Calculated properties

formula; space group; system; theory; remark; result; expt.
cubic HfO2; Fm-3m; -; HSE06@PBE; -; calculated smallest direct gap 5.551 eV; HfO2 (phase not stated): smallest direct gap 5.9 eV
monoclinic Y2GeSiO7; C2/m; under uniaxial strain of -3% in the [100] direction; PBEsol; -; "energy relative to the unstrained cell 4.129 meV/atom; uniaxial stress, positive in tension -3.106 GPa"; -
monoclinic MgCoO2; Cm; -; r2SCAN; doubtful: it includes the strain energy of another functional's geometry; formation energy -2.04 eV per atom; -
rhombohedral Nb2CTi; R-3m; -; SevenNet-0 (machine-learned potential); -; lowest optical phonon at the zone centre (negative if imaginary) 76.43 cm⁻¹; -
monoclinic ordered Ge0.5Si0.5O2; C2; (010)-plane biaxial strain: +1%; HSE06; -; calculated band gap 5.69 eV; -
tetragonal Pb2HfSnO6; I4mm; -; HSE03; -; calculated band gap 3.29 eV; -
cubic ordered Ba0.5Sr0.5TiO3; Fm-3m; -; r2SCAN; -; electron effective mass 0.61 electron masses; -
orthorhombic LiAuClI; Pmm2; -; PBE+D3(BJ); -; "density 5.785 g/cm³; mean distance to the nearest neighbour 2.516 Å; lattice constant a 4.326 Å; lattice constant b 4.647 Å; lattice constant c 5.230 Å; mean distance from the Li site to its 8 nearest neighbours 3.211 Å"; -
W2Te3S; -; sheet; LDA; doubtful: it includes the strain energy of another functional's geometry; formation energy -0.17 eV per atom; -
cubic Ag6AsPO8; P23; at 4 GPa; PBE; -; volume 14.1 Å³ per atom; -
In3Al3P3Sb2As; Pmm2; -; r2SCAN; -; "lattice constant a 4.171 Å; lattice constant b 12.81 Å; lattice constant c 5.857 Å; density 4.441 g/cm³; mean distance to the nearest neighbour 2.506 Å"; -
MgZnAsI; P3m1; -; PBE+D3(BJ); -; "shear modulus (Hill average) 10.81 GPa; Young's modulus (Hill average) 28.59 GPa; elastic constant C11 76.06 GPa; elastic constant C12 32.62 GPa; elastic constant C13 5.60 GPa"; -
rhombohedral ordered Ge0.2Si0.8C; R3m; -; PW91; doubtful: it includes the strain energy of another functional's geometry; formation energy -0.10 eV per atom; -
monoclinic Y4PO4Cl; C2/m; -; PBE; -; calculated band gap 0.75 eV; -
monoclinic V2H; C2/m; (001)-plane biaxial strain: +1.5%; PBE; -; "lattice constant a 4.509 Å; lattice constant b 3.000 Å; lattice constant c 4.402 Å; density 5.785 g/cm³; mean distance to the nearest neighbour 1.799 Å; shortest distance from H to its first shell of neighbours 1.799 Å"; V2H (C2/m): a = 4.457, b = 3.002, c = 4.476 Å (powder, 300 K, on the paper's own axes)
rhombohedral ordered SnSe0.5Te0.5; R-3m; cell parameters taken from Pb2SeTe; LDA; -; "mean distance to the nearest neighbour 3.065 Å; mean distance from the Sn site to its 6 nearest neighbours 3.099 Å"; -
trigonal SnSe2; P-3m1; cell parameters taken from PtSe2; PBE+rVV10L; -; calculated band gap 0.00 eV; unstrained SnSe2 (phase not stated): band gap 1.0 eV (single crystal, indirect, forbidden transitions, optical absorption)
CsScCl4; P42/nmc; -; PBEsol; -; formation energy -2.10 eV per atom; -
Mg2Zn3STe4; Cm; -; HSE06@PBE; -; calculated band gap 2.31 eV; -
Zn2SnGeO6; R3; -1% biaxial strain in the (0001) plane; PBE; -; calculated smallest direct gap 1.861 eV; -
fluorite-type AuGa2; -; -; PBE+D3; -; calculated band gap 0.00 eV; band gap 0 eV (CaF2 type, a metal, no gap)
monoclinic ScCu2InO4; P2/m; (001)-plane biaxial strain: +1%; revPBE; -; "energy relative to the unstrained cell 1.519 meV/atom; mean in-plane stress, positive in tension 1.696 GPa"; -
InAl2PAs2; I-4m2; at 2 GPa; PBEsol; -; calculated band gap 1.25 eV; -
rock-salt InN; Fm-3m; -; rVV10; -; "longitudinal speed of sound in a polycrystal 5.819 km/s; transverse speed of sound in a polycrystal 3.374 km/s; elastic Debye temperature 470.9 K"; InN (wurtzite, P63mc): Debye temperature 660 K (calorimetric, calorimetry)